DFT results

With DFT-PBEsol, we obtain for beta1-Ni₃Si (remark: not checked against measurements) an e-ph coupling constant of 0.106, a transport electron-phonon coupling constant λtr of 0.130 and an Allen-Dynes logarithmic average phonon frequency of 18.4 meV.

Calculations on Heusler LiIrGa₂ with DFT (r2SCAN) (remark: not checked against measurements) yield an e-ph coupling constant of 0.877, a transport electron-phonon coupling constant λtr of 0.867 and an Allen-Dynes logarithmic average phonon frequency of 8.90 meV. In the lab, it shows an electron–phonon coupling constant of 0.57 (polycrystal, by McMillan's formula, inverted McMillan formula from Tc and the Debye temperature).

With r²SCAN + SOC, we obtain for hexagonal PtPb (#194) (remark: not checked against measurements) an e-ph coupling constant of 0.805, a λtr along the a axis of 0.726, a transport electron-phonon coupling constant λtr along c of 0.777 and an Allen-Dynes logarithmic average phonon frequency of 7.06 meV.

Calculations on CsCl-type LiAg (#221) with DFT (r2SCAN) (remark: not checked against measurements) yield an e-ph coupling constant of 0.407, a transport electron-phonon coupling constant λtr of 0.412 and an Allen-Dynes logarithmic average phonon frequency of 8.42 meV.